formula; symmetry; case; experiment; functional; result
ordered Ge0.75Si0.25C; P-6m2; -1% axial strain in the [11-20] direction; -; r2SCAN+rVV10; "lattice constant a 3.183 Å; lattice constant c 13.77 Å; density 4.066 g/cm³; mean distance to the nearest neighbour 1.830 Å; shortest distance from Si to its first shell of neighbours 1.829 Å; longest distance from Si to its first shell of neighbours 1.838 Å"
Hf2CN; C2/m; at 4.5 GPa; -; r²SCAN; "lattice constant a 10.67 Å; lattice constant b 3.219 Å; lattice constant c 5.571 Å; density 13.50 g/cm³; mean distance to the nearest neighbour 2.260 Å; shortest distance from C to its first shell of neighbours 2.253 Å"
Cd2Hg3S3Se2; Imm2; -; -; r²SCAN; "lattice constant a 4.263 Å; lattice constant b 4.266 Å; lattice constant c 29.95 Å; density 6.590 g/cm³; mean distance to the nearest neighbour 2.584 Å"
Ni2Si; Pnma; +1% axial strain in the [010] direction; "Ni2Si (Pnma): a = 5.009 Å (powder, X-ray diffraction, on the paper's own axes); unstrained Ni2Si (Pnma): density = 7.4 g/cm³ (300 K)"; r²SCAN; "lattice constant a 4.916 Å; lattice constant b 3.731 Å; lattice constant c 6.990 Å; density 7.538 g/cm³; mean distance to the nearest neighbour 2.302 Å; shortest distance from Si to its first shell of neighbours 2.289 Å"